First-principles data

Zn6S5Se (space group P3m1), +1.5% biaxial strain in the (0001) plane / HSE06@PBE / computed E_gap 2.7 eV
rhombohedral GaAlO3 (space group R32) / HSE06@PBE / computed E_gap 5.8 eV [experimental value: GaAlO3 (alloy, R-3c): band gap 6.45 eV (film, XPS energy-loss onset)]
Mg2InGa3O8 (space group R-3m) / mBJ / computed E_gap 4.8 eV
monoclinic Al6P2As3Sb (space group Cm), -0.8% strain applied along the [001] axis / DFT-HSE06 / computed E_gap 2.0 eV
defect chalcopyrite mercury gallium telluride (space group I-4) / rSCAN / computed E_gap 1.1 eV
hexagonal In2GaAlO6 (space group P-6m2) / PBE0@PBE / computed E_gap 3.9 eV
monoclinic W2SSe3 (space group C2/m), +3% (100) biaxial strain / HSE06@PBE / computed E_gap 1.1 eV
La2CdS4 (space group I-42d), on the lattice of La2CdSe4 / revPBE+D3(BJ) / computed E_gap 1.8 eV [experimental value: unstrained La2CdS4 (Th3P4 type, I-43d): band gap 2.6 eV]
β-trisilicon tetranitride, +0.8% (11-20) biaxial strain / HSE06@PBE / computed E_gap 5.6 eV [experimental value: unstrained Si3N4 (amorphous): band gap 5.0 eV (298 K)]
alpha-quartz germanium oxide, (0001) biaxial strain, ε_∥ = +3%, ε_⊥ = 0 / HSE06@PBE / computed E_gap 5.2 eV [experimental value: unstrained GeO2 (hexagonal, quartz type, P3121): band gap 6.6 eV]
orthorhombic VHf2IrO8 (space group Imm2), at a pressure of 10 GPa / AM05+U / computed E_gap 0.0 eV
monoclinic Sc2Ga2Al3N7 (space group Cm) / GLLB-SC / computed E_gap 4.0 eV